Computed values

chalcopyrite manganese germanium diphosphide by r²SCAN+rVV10 → electron effective mass for density of states calculations 0.76 m_0, minimum directional electron effective mass 0.59 m_0, heaviest principal electron mass 1.40 m_0, interband spacing to the next-higher band at the electron band edge 0.15 eV, density of states effective mass of holes mdh 3.00 m_0, lowest hole effective mass in any crystal direction 1.02 m_0
Be2GeSe4 (I-4) by r²SCAN+rVV10 → Fröhlich αe 0.40, large electron polaron binding energy 18.0 meV, Fröhlich αh 0.48, hole Fröhlich polaron binding energy E_pol 21.5 meV, average energy of the polar LO modes 44 meV, zero-frequency permittivity ε(0) used in polaron modelling 9.3
Ca3SbP (Pm-3m) by an independent-particle absorption spectrum (r²SCAN+rVV10, shifted to HSE06's gap) → photovoltaic efficiency limit for an absorber thickness of 50 nm 20.5 %, birefringence (λ = 589 nm) 0.000, 589 nm refractive index 3.63, theoretical blueshift of the optical absorption onset from the electronic band gap 0.06 eV
Mg6Al2Si (P-62m) by DFT-r2SCAN → theoretical density 2.10 g/cm³, cohesive energy per atom 2.46 eV/atom, N(EF) 0.279 per eV per atom
KCaH3 (Pnma) by DFT-r2SCAN → volume 17.5 Å³ per atom
NaPd3Te2 (P6/mmm) by r²SCAN+rVV10 → volume 22.0 Å³ per atom
Li3MnCuAs2 (Pmm2) by r²SCAN, averaged at 300 K → average hole effective mass 0.72 m_0
MgNbC2O5 (P-1) by r²SCAN+rVV10 → volume 13.3 Å³ per atom
KIr2As2 (I4/mmm) by DFT-PBEsol → resistivity ρ at 300 K 31.9 uOhm cm
LuBe5 (P6/mmm) by DFT-PBEsol → logarithmically averaged phonon energy ħω_log 30.1 meV, clean-limit London penetration depth 45 nm, ξ0 (clean limit) 2442 nm, electron–phonon coupling constant times mean square phonon energy 787 meV²
MoAl11 (P-31m) by DFT-r2SCAN → formation energy per atom -0.07 eV/atom
hexagonal osmium diboride by DFT-PBEsol → volume 8.9 Å³ per atom [lab value: OsB2 (Pmmn): volume = 9.14 Å³/atom (diffraction)]
strontium zinc niobate (P-3m1) by the static χ⁽²⁾, static, by perturbation theory → zero-frequency NLO coefficient d for co-polarized fields, maximized over direction 0.00 pm/V, zero-frequency second-order non-linear optical coefficient d of the powder 0.00 pm/V
Bi2CdSe3Cl2 (C2/m) by DFT-r2SCAN → magnetic moment per atom 0.00 μB per atom
YAB (YAB) (R32) by r²SCAN+rVV10 → magnetic moment per atom 0.00 μB per atom
Zn4Sb2S7 (Cm) by r²SCAN+rVV10 → formation energy per atom -0.65 eV/atom